N12 run on CsNaPdH2 (space group R3m) finished: min. optical phonon freq. at Γ (imag. as negative) = -77.10 1/cm
OFR2 run on Fe2GaC (space group C2/m) (remark: not the ground state) finished: theoretical bandgap energy = 0.00 eV
r2SCAN+rVV10 run on KInO2 (space group Pna21) finished: E_form = -1.74 eV per atom
r²SCAN run on ZrGe (space group Cmcm) finished: longest center-to-vertex distance in the Zr coordination polyhedron = 3.021 angstrom
PBEsol run on Ca4PdZn (space group P4/mmm) finished: single-crystal elastic constant C33 = 43.65 GPa, single-crystal elastic constant C44 = 16.58 GPa, Drude plasma energy ħω_p averaged over directions = 3.727 eV, intraband plasma frequency ω_p (E ∥ ab) = 3.473 eV, c-axis unscreened plasma energy = 4.189 eV, (ρλ)_avg over directions = 20.01 10⁻¹⁶ Ω m²
HSE06 run on Cd2HfO4 (space group C2/m), (001) plane strained biaxially by +0.75% finished: mean atomic volume = 14.3 Å^3/atom
r²SCAN run on Al2O3 (space group R-3) finished: mean atomic volume = 8.9 Å^3/atom; vs measured: Al2O3 (R-3c): volume 8.53 Å³/atom (diffraction)
r2SCAN+D3(BJ) run on Sn2TeSe4S2 (space group C2) finished: E_form = -0.32 eV per atom
PBEsol run on Sn2O3 (space group P21/c) finished: total (electronic + ionic) dielectric constant = 20.6
r²SCAN run on ScV2Ga4 (space group I4/mmm) finished: mean atomic volume = 15.3 Å^3/atom
AM05 run on Rh2ZnIn (space group P4/mmm) finished: density of states within about 0.2 eV of the Fermi energy = 0.327 states/eV per atom, average band velocity magnitude at E_F = 5.996 10⁵ m/s
r²SCAN run on Ga2At3 (space group I41/amd), (110) plane strained biaxially by -0.75% finished: length of lattice vector a = 6.689 angstrom, length of lattice vector c = 16.80 angstrom, ρ = 6.802 g/cc, avg. NN distance r_NN = 3.351 angstrom, shortest center-to-vertex distance in the At coordination polyhedron = 3.336 angstrom, longest center-to-vertex distance in the At coordination polyhedron = 3.436 angstrom
PET-OMAD-S+D3(BJ) (machine-learned potential) run on Hg2Zn3STe4 (space group R3m) finished: E_form = -0.23 eV per atom
PBEsol run on HfS (space group P63mc) finished: mean atomic volume = 20.0 Å^3/atom
HSE06 run on Cs2RbTlCl4 (space group I4/mmm), uniaxial ε_[001] = +2%, ε_⊥ = 0 finished: min. optical phonon freq. at Γ (imag. as negative) = -50.02 1/cm
HSE06 run on TiCu3 (space group Pm-3m), cell parameters taken from TiPd3 finished: net magnetization = 0.62 μ_B/atom